First-principles data

[DFT (PBEsol)] Co4RhNiAl6 (space group Imm2), +1% uniaxial strain along [001]: DOS near E_F (about ±0.4 eV) = 0.514 states/eV per atom, near-E_F spin polarization = 5.42 %, largest atomic spin magnetic moment = 0.173 Bohr magnetons, strain energy per atom = 0.913 meV atom⁻¹, longitudinal stress in uniaxial tension (+) or compression (−) = 2.491 GPa
[HSE06 hybrid DFT] Pb3SSeTe (space group C2/m), +1.2% biaxial strain in the (100) plane: longest Pb–neighbour distance in the first coordination sphere = 3.225 Å, strain component in the direction normal to (100) = -1.255 %
[vdW-DF-C09] CdI4Nb (space group C2/m), on the lattice of VCdI4 (remark: doubtful: a missing or small moment may come from starting with too little spin, or none): DOS near E_F (about ±0.2 eV) = 0.959 states/eV per atom
[r2SCAN meta-GGA] ordered Ti0.5Zr0.5O2 (space group C2/m): E_form = -3.52 eV atom⁻¹ [measured: ZrTiO4 (Pbcn): formation enthalpy -2024.1 kJ/mol (298 K)]
[DFT (PBEsol)] Ba2CuO6Os (space group I4/m), -1.5% biaxial strain in the (001) plane: V/N = 13.2 Å³ per atom
[MACE-MPA-0+D3(BJ) (machine-learned potential)] HfPt2S6 (space group C2/m): Voigt–Reuss–Hill shear modulus = 20.49 GPa, aggregate Young's modulus Y (VRH) = 54.10 GPa, ν (Hill average) = 0.321
[PET-OMat-S (machine-learned potential)] Ag2CoSc3 (space group Cmmm): lowest zone-center optical phonon frequency (negative if imaginary) = 54.67 1/cm
[HSE06 hybrid DFT] AlBGaSb3 (space group Cm): electron effective mass = 0.22 mₑ
[DFT (PBEsol)] Hg3PbSe3Te (space group Cm) (remark: doubtful): hole effective mass m_h* harmonically averaged over directions = 0.398 mₑ
[DFT (PBEsol)] AgInNi2Sb (space group P3m1): E_form = -0.14 eV atom⁻¹
[r2SCAN meta-GGA] Ag8Sn (space group I4/mmm) (remark: doubtful): DOS near E_F (about ±0.2 eV) = 0.224 states/eV per atom
[r2SCAN meta-GGA] YFe2Ge2 (space group I4/mmm), +1.5% biaxial strain in the (001) plane (remark: doubtful: it relaxed to a cell whose proportions differ from the given one's by over 8%): computed band gap E_g = 0.00 eV [measured: unstrained YFe2Ge2 (I4/mmm): band gap 0 eV (a metal, no gap)]
[optB86b-vdW] BiLa2Te (space group Cmme): DOS near E_F (about ±0.4 eV) = 0.580 states/eV per atom
[DFT (PBEsol)] GaGdRh (space group P-62m): V/N = 18.7 Å³ per atom
[N12] RhRu9 (space group P-6m2): DOS near E_F (about ±0.2 eV) = 0.882 states/eV per atom
[vdW-DF2] MnFe3PtNi3 (space group Imm2), +1% biaxial strain in the (001) plane: magnetic moment per atom = 1.66 μB/atom
[DFT (PBEsol)] BCuSSe (space group P-4): computed band gap E_g = 1.50 eV
[DFT (PBEsol)] AlH5K2 (space group P4/mmm): hole effective mass m_h* harmonically averaged over directions = 0.834 mₑ, Voigt–Reuss–Hill shear modulus = 15.98 GPa, aggregate Young's modulus Y (VRH) = 38.51 GPa, elastic modulus C11 = 44.13 GPa, elastic modulus C12 = 1.53 GPa
[DFT (PBEsol)] AuNaTe2 (space group C2/m): E_form = -0.39 eV atom⁻¹
[r2SCAN meta-GGA] Pb2GeO4 (lead orthogermanate) (space group I4/mmm), at 16 GPa: computed band gap E_g = 1.83 eV
[HSE06@PBE] beta-quartz-type aluminum phosphate: computed lowest direct bandgap = 7.487 eV
[DFT (PBEsol)] BaMn2Pb2 (space group I4/mmm): DOS near E_F (about ±0.2 eV) = 0.412 states/eV per atom, largest atomic spin magnetic moment = 3.754 Bohr magnetons
[SCAN+rVV10] FeNiO6Ti2 (space group R3): computed band gap E_g = 0.33 eV
[DFT (PBEsol)] CoPt3 (space group P4/mmm): computed band gap E_g = 0.00 eV
[HSE03] Mo4Ti5 (space group P-3m1), +2.4% biaxial strain in the (10-10) plane: computed band gap E_g = 0.00 eV
[r2SCAN+SOC] As2Si2TaV (space group P4mm), +3.6% biaxial strain in the (110) plane, other dimensions held: DOS near E_F (about ±0.2 eV) = 0.243 states/eV per atom
[HSE06 hybrid DFT] BaIrO6Pt (space group P312), +0.5% biaxial strain in the (0001) plane: cell parameter a = 5.286 Å, lattice constant c = 5.702 Å, mass density = 7.469 g cm⁻³, mean nearest-neighbour distance = 2.028 Å, distance from platinum to the closest atom in its first coordination shell = 2.001 Å, longest Pt–neighbour distance in the first coordination sphere = 2.001 Å
[PET-MAD-S 1.6+D3(BJ) (machine-learned potential)] Al2As3In3Sb2 (space group Imm2): E_form = -0.33 eV atom⁻¹
[r2SCAN+D3(BJ)] Pt2S10SnV2 (space group Cm): computed band gap E_g = 0.00 eV
[r2SCAN meta-GGA] Ag4Be2GeSe8Si (space group Amm2): V/N = 22.7 Å³ per atom
[rev-vdW-DF2] POCl3 (space group Pmn21), at 4.5 GPa: V/N = 21.0 Å³ per atom
[r2SCAN meta-GGA] As4CaMn8Sr (space group P2/m) (remark: doubtful: the cells may be in different spin or electronic states, so their differences needn't come from the stated change): cell parameter a = 7.517 Å, b-axis length = 4.143 Å, lattice constant c = 8.309 Å, mass density = 5.767 g cm⁻³, mean nearest-neighbour distance = 2.590 Å, angle between the a and c axes of the conventional cell = 105.3 degrees